Within PBEsol, the (10-10) surface of SrIn5 (P6/mmm) (17.9 Å film) is found to have a workfunction of 4.06 eV.
GaInV4C2(11-20) surface (P-6m2, no. 187) (film thickness 4.4 Å) was studied in HSE06 (remark: doubtful: it includes the strain energy of another functional's geometry), where its surface energy per unit area equals 2.23 J/m².
Na3VF6 (P21/c) was studied in PBEsol, where its maximum atom-resolved spin moment equals 1.602 μB.
Within rev-vdW-DF2, a free-standing 2D crystal of AgSbGa2S5 (P3m1, no. 156) (1 layer thick) is found to have a cleaving energy of 0.29 J/m².
Substitutional Cd on the Tl site (CdTl) (3-fold site) in NbTl3O4 (Imm2, no. 44) (1/12 substitution) was studied in r2SCAN+rVV10, where its total magnetic moment per cell equals 1 μB and its maximum atom-resolved spin moment equals 0.126 μB.
Within SCAN, HgCd2S3(11-20) surface (P3m1, no. 156) (film thickness 8.3 Å) (remark: doubtful: it includes the strain energy of another functional's geometry) is found to have a surface energy per unit area of 0.37 J/m².
MoYN3(010) surface (P2_1/m, no. 11) (film thickness 5.4 Å) was studied in PBEsol, where its surface energy per unit area equals 1.38 J/m².
Within PBEsol, substitutional Ge on the P site (GeP) in Zn2CaP2 (P-3m1, no. 164) (1/12 substitution) is found to have a computed largest energy gap near the Fermi level of 0.481 eV and a computed occupied-unoccupied gap of 0.000 eV.
Within HSE06, W3FeB3 (Cmcm) is found to have a D(E) averaged from about 0.4 eV below to about 0.4 eV above EF of 0.376 states/eV per atom.
Substitutional Cu on the Mg site (CuMg) (site 2 of 3) in Mg9Ca2Ba (C2/m, no. 12) (1/27 substitution) was studied in PET-OMat-S (machine-learned potential), where its ΔE_sub equals 0.25 eV.
A neutral Cd-site vacancy (VCd) in CdMgSTe (Pmm2, no. 25) (32 atoms per supercell, pure elements as reference) was studied in r2SCAN, where its defect formation enthalpy ΔHf equals 2.96 eV.
In2Ba3O4S2 (I4/mmm, no. 139) was studied in HSE06, where its computed bandgap equals 1.40 eV.
Within r2SCAN, substitutional Al on the Sn site (AlSn) (next to 1 Ag and 5 Sb) in Sn5AgSb4 (Fmmm, no. 69) (1/15 substitution) is found to have a length of lattice vector a of 6.035 Å, a length of lattice vector b of 6.050 Å, a unit cell dimension c of 30.34 Å, a mean distance between the dopant and its 6 nearest neighbours of 2.926 Å and a relative change in mean atomic volume of -1.140 %.
Within r2SCAN, ζ-Fe2N-type CV2(110) surface (film thickness 3.5 Å) is found to have an average nearest-neighbour interatomic distance of 1.985 Å, a height difference between the highest and lowest nuclei in the film of 2.064 Å and a shortest interatomic distance of 1.978 Å.
Within SevenNet-0 (machine-learned potential), the (010) surface of SrSn5Te6 (C2/m) (13.5 Å film) is found to have a surface energy per unit area of 0.20 J/m².
Substitutional N on the O site (NO) in BiPtBaO6 (P312, no. 149) (1/18 substitution) was studied in HSE06 (remark: doubtful: the cells may differ in a second way, such as a distortion that only some of them made, so their differences needn't come from the stated change), where its D(E) averaged from about 0.4 eV below to about 0.4 eV above EF equals 0.295 states/eV per atom.
Within HSE06, Sn2Zr3Sc (P-4m2, no. 115) is found to have a D(E) averaged from about 0.4 eV below to about 0.4 eV above EF of 0.639 states/eV per atom.
Substitutional Ru on the Se site (RuSe) (site 3 of 3) in HfSe3 (P2_1/m, no. 11) (1/24 substitution) was studied in rVV10, where its D(E) averaged from about 0.4 eV below to about 0.4 eV above EF equals 0.291 states/eV per atom.
A neutral Sc vacancy (8-fold site) in Sc3HfCu2 (P4/mmm) (24-atom cell, from the pure elements) was studied in PET-MAD-S 1.6 (machine-learned potential), where its defect formation enthalpy ΔHf equals 2.63 eV.
Experiment gives La2Sn2O7 (Fd-3m) a band gap of 4.5 eV (pyrochlore). La2Sn2O7 (Fd-3m) was studied in PBE0, where its computed largest energy gap near the Fermi level equals 5.139 eV and its computed occupied-unoccupied gap equals 5.139 eV.
Within HSE06, Pd2PtFe3(110) surface (Pmmm, no. 47) (film thickness 4.3 Å) is found to have a D(E) averaged from about 0.2 eV below to about 0.2 eV above EF of 0.300 states/eV per atom and a maximum atom-resolved spin moment of 3.472 μB.
Within r2SCAN, V2AgLi3K2O8 (P-4, no. 81) is found to have an E_f of -2.29 eV/atom.
In experiments on undoped CaSnO3 (R-3), the band gap is 4.4 eV (powder, optical absorption). Gd substituting for Ca in CaSnO3 (R-3) (12.5% Gd) was studied in r2SCAN, where its computed largest energy gap near the Fermi level equals 3.536 eV and its computed occupied-unoccupied gap equals 0.000 eV.
HgCd3BeS5 (P1, no. 1) was studied in SevenNet-0 (machine-learned potential), where its E_f equals -0.59 eV/atom.
Within PET-OMAD-S (machine-learned potential), Ru6ZrSc5(001) surface (Immm, no. 71) (film thickness 13.5 Å) is found to have a surface energy per unit area of 2.01 J/m².
Within MS-B86bl, a neutral O interstitial in TiW (R3) (32-atom cell, W-rich) (remark: doubtful: it includes the strain energy of another functional's geometry) is found to have a defect formation enthalpy ΔHf of -2.38 eV.
The (001) surface of Nb4Au (C2/m) (5.4 Å film) was studied in r2SCAN, where its D(E) averaged from about 0.2 eV below to about 0.2 eV above EF equals 1.032 states/eV per atom.
Within PET-OMat-S (machine-learned potential), Mo2TiHfN4 (C2/m, no. 12) is found to have an E_f of -0.96 eV/atom.
Within WC, Sn2AuCuSr (P1, no. 1) (remark: doubtful: it includes the strain energy of another functional's geometry) is found to have a mixing energy relative to SrCu2Sn2 and SrAu2Sn2 in the C2/m structure of 2.378 meV per atom.
Within r2SCAN+SOC, substitutional Ag on the Rh site (AgRh) (8-fold site) in Zn4NiRh3 (P4/mmm, no. 123) (1/12 substitution) is found to have a ΔE_sub of 0.25 eV.
Zn2CuY3(101) surface (P4/mmm, no. 123) (film thickness 6.6 Å) was studied in HISS, where its computed bandgap equals 0.00 eV.
Ga substituting for Au in Ti3AuH3 (Pm-3n) (1 in 4) was studied in r2SCAN+SOC, where its ΔE_sub equals 0.29 eV.